Calculated properties

orthorhombic TmMn4Ge [Cmcm]
functional: r²SCAN
volume: 16.9 Å³ per atom

rhombohedral KSi2O4Cl [R-3m]
functional: r²SCAN
volume: 20.8 Å³ per atom

vacancy-ordered double perovskite Rb2SnBr6
functional: r²SCAN+rVV10
volume: 33.0 Å³ per atom

perovskite-type LuRh3B
functional: PBE
volume: 14.5 Å³ per atom
measured: volume 13.99 Å³/atom (diffraction)

triclinic SeOCl2 [P-1]
functional: r²SCAN+D4
volume: 24.9 Å³ per atom

tetragonal Cs2MnCl4 [I4/mmm]
functional: PBE
volume: 32.8 Å³ per atom

YB3C3 [Pm-3n], no spin
functional: PBE
volume: 7.9 Å³ per atom

monoclinic MnAs2O4 [P21]
functional: r²SCAN+U
volume: 15.6 Å³ per atom

NaVO3 [Pnma]
functional: PBE
volume: 15.3 Å³ per atom
measured: volume 13.85 Å³/atom (diffraction)

MnO [P63/mmc]
functional: PBE+U
volume: 11.5 Å³ per atom
measured: MnO (Fm-3m): volume 10.96 Å³/atom (diffraction)

AcBi2NiTcO9 [P21]
functional: r²SCAN+U
volume: 13.8 Å³ per atom

trigonal Na3SbTe3 [P31m]
functional: r²SCAN+rVV10
volume: 33.1 Å³ per atom

triclinic HgIn2SeS3 [P1]
functional: r²SCAN+rVV10
volume: 26.2 Å³ per atom

tetragonal Ba3In2O5Br [P4/mmm]
functional: r²SCAN+rVV10
volume: 20.4 Å³ per atom

cubic IrSbTe [P213]
functional: PBE
volume: 22.7 Å³ per atom

NiMn2TiO6 [R3]
functional: r²SCAN+U
volume: 10.2 Å³ per atom

monoclinic KTh2SbTe3 [Cc]
functional: r²SCAN+rVV10
volume: 31.7 Å³ per atom

tetragonal Fe2CoIr [P4/mmm]
functional: r²SCAN+rVV10
volume: 12.6 Å³ per atom

tetragonal Mn2NiBe [P4mm]
functional: r²SCAN+rVV10
volume: 11.2 Å³ per atom

K3AgAu2Sb2 [C2/m]
functional: r²SCAN
volume: 30.7 Å³ per atom

Na3NiFe2O6 [C2/m]
functional: r²SCAN+U
volume: 10.4 Å³ per atom

CsLiPbO3 [P21/m]
functional: r²SCAN+rVV10
volume: 16.7 Å³ per atom

Fe2O3 [Cmc21]
functional: HSE06
volume: 15.9 Å³ per atom
measured: Fe2O3 (R-3c): volume 10.06 Å³/atom (diffraction)

monoclinic Cs2Ta3I6Cl3 [C2/m]
functional: rev-vdW-DF2
volume: 35.5 Å³ per atom

orthorhombic TiTaNi [Fddd]
functional: PBE
volume: 15.3 Å³ per atom

PbIF7 [P-421m]
functional: PBE
volume: 19.6 Å³ per atom

YCu2 [P6/mmm]
functional: r²SCAN
volume: 18.2 Å³ per atom
measured: YCu2 (Imma): volume 18.07 Å³/atom (diffraction)

LiCaP [Pnma]
functional: r²SCANh
volume: 19.0 Å³ per atom

orthorhombic perovskite NaTaO3 [Pnma]
functional: r²SCAN
volume: 11.7 Å³ per atom
measured: volume 11.74 Å³/atom (diffraction)

C2N2Se3 [Pnma]
functional: r²SCAN+D4
volume: 21.2 Å³ per atom
measured: volume 21.32 Å³/atom (125 K, diffraction)

triclinic Be7Se2Br10 [P1]
functional: PBE
volume: 26.9 Å³ per atom

Cs3NaPb8O18 [C2/m]
functional: r²SCAN+rVV10
volume: 17.2 Å³ per atom